DFT results

compound	space group	case	measured	theory	remark	result
antiperovskite Cu4N	-	-	-	MACE-MPA-0 (machine-learned potential)	-	energy of formation 0.25 eV per atom
IrGe	C2/m	-	-	HSE06	-	density of states within about 0.2 eV of the Fermi level 0.258 states/eV per atom
Ga5P2AsSb2	I-4m2	-1% biaxial strain parallel to (001)	-	r2SCAN	-	hole mass (harmonic mean over directions) 0.132 m_e; energy relative to the unstrained cell 1.879 meV/atom; mean in-plane stress, positive in tension -1.204 GPa
L10 MnRh	-	lattice fixed to that of VRh	unstrained MnRh (tetragonal CuAu (L1_0) type, P4/mmm): ordered moment = 2.3 μB (for Mn, 77 K, neutron diffraction)	PBEsol+SOC	-	density of states within about 0.2 eV of the Fermi level 1.473 states/eV per atom; largest spin moment on one atom 2.858 μB; largest orbital moment on one atom, in size 0.027 μB
1T-NiTe2	P-3m1	-	band gap = 0 eV (a metal, no gap)	HSE06	-	calculated band gap 0.00 eV
HgPbF6	P-3	-	-	SevenNet-0 (machine-learned potential)	without LO-TO splitting	top optical phonon 481 cm⁻¹
C6H2F4O2	P21/c	(010) in-plane biaxial strain of +3%, no out-of-plane cell relaxation	-	r²SCAN+D3(BJ)	without LO-TO splitting	top optical phonon 3528 cm⁻¹
CSe2	P42/mnm	-	-	r²SCAN+D3(BJ)	-	volume 30.7 Å³ per atom
UCoP2	P4/nmm	uniaxial strain ε = +2% along [001]	-	HSE06	-	calculated band gap 0.00 eV
AuCl3 (auric chloride)	P21/c	under 8 GPa pressure	-	rev-vdW-DF2	-	mean electron mass 1.39 electron masses
SiGe	P-6m2	+1.5% biaxial strain in the (10-10) plane, other dimensions held	Si0.5Ge0.5 (alloy, amorphous): optical gap = 1.45 eV (film, hydrogenated a-Si,Ge:H, about 50 at.% Ge, glow discharge, Tauc plot)	GW (G₀W₀@r²SCAN)	-	calculated band gap 0.92 eV
ZnSn2O3	P4mm	-	-	rev-vdW-DF2	-	density 5.536 g/cm³; mean distance to the nearest neighbour 2.129 Å; lattice constant a 3.873 Å; lattice constant c 14.03 Å; mean distance from the Zn site to its 4 nearest neighbours 2.011 Å
MgMnSi	P4/nmm	uniaxial strain ε = -1.2% along [001]	-	LDA	-	density of states within about 0.2 eV of the Fermi level 0.509 states/eV per atom; spin polarisation near the Fermi level -21.11 %; largest spin moment on one atom 2.048 μB
Sc4ZrFe5	P4/mmm	under 2 GPa pressure	-	PBEsol+DMFT	-	largest lasting moment of a d shell in the paramagnet 1.267 μB; largest instantaneous moment of a d shell 2.059 μB; mass enhancement of the quasiparticles 2.167
alpha-perfluoromethane	C2/c	under 2 GPa pressure	CF4 (C2/c) at ambient pressure: volume = 13.28 Å³/atom (diffraction)	r²SCAN+D4	-	volume 10.8 Å³ per atom
MgY5Mn3Ni3	Imm2	lattice fixed to that of MgSc5Mn3Ni3	-	HSE06	-	net moment 1.18 μB per atom
In2GaAl2P5	I-4m2	-	-	PBEsol	-	bulk modulus 78 GPa
ZrPd2Cu	I4/mmm	-	-	PBEsol	-	density of states within about 0.2 eV of the Fermi level 0.386 states/eV per atom; mean Fermi velocity 5.211 10⁵ m/s
YRuPO	P4/nmm	-1% biaxial strain parallel to (001)	-	HISS	-	density of states within about 0.2 eV of the Fermi level 0.166 states/eV per atom
Ta3Fe5	R32	-	-	LAK	-	net moment 1.13 μB per atom
BaMoF6	R-3	-	-	r2SCAN	-	volume 23.5 Å³ per atom
TaRh2Al5	I4/mmm	-	-	AM05	-	calculated band gap 0.00 eV
rock-salt zinc monoxide	-	-1.5% uniaxial deformation along [111], cell otherwise fixed	unstrained ZnO (wurtzite, P63mc): hole mass = 0.59 m_e (single value)	mBJ	doubtful	hole mass (harmonic mean over directions) 0.935 m_e
RuPdNi2B2	Fmm2	-	-	optB88-vdW	doubtful: the average over energy may be far from the value at the Fermi level itself, and can even change the other way	density of states within about 0.2 eV of the Fermi level 0.532 states/eV per atom